Calculated properties

compound & symmetry & case & measured & method & remark & result \\
\hline
rhombohedral CuNbO3 & R-3c & ε_biax = +2% in the (0001) plane & - & SevenNet-l3i5+D3(BJ) (machine-learned potential) & - & energy relative to the unstrained cell 7.413 meV/atom; mean in-plane stress, positive in tension 5.188 GPa \\
LaYSc2O6 & I-42m & - & - & PBEsol & - & computed band gap 3.26 eV \\
tetragonal MoO6W & P4cc & uniaxial strain ∥ [001]: -1.5% & - & AM05 & doubtful & hole mass (harmonic mean over directions) 1.738 m_e \\
rhombohedral CHfNZr & R3m & - & - & PW91 & doubtful: it includes the strain energy of another functional's geometry & energy of formation -1.40 eV/atom \\
orthorhombic Cl2OSr2 & Cmmm & - & - & PBEsol & - & energy of formation -2.53 eV/atom \\
orthorhombic FeS4Ta & Cmmm & ε_biax = +1% in the (001) plane & - & LDA & - & computed band gap 0.00 eV \\
MnFeC2O6 & R-3 & +3% biaxial strain in the (0001) plane & - & PBEsol+U & - & largest spin moment on one atom 4.667 μB \\
Rb2MnSe2 & Ibam & - & a = 7.352, b = 13.711, c = 6.574 Å (diffraction, on the paper's own axes) & PBE & - & lattice constant a 7.354 Å; lattice constant b 13.87 Å; lattice constant c 6.691 Å; density 3.736 g/cm³; mean distance to the nearest neighbour 2.948 Å \\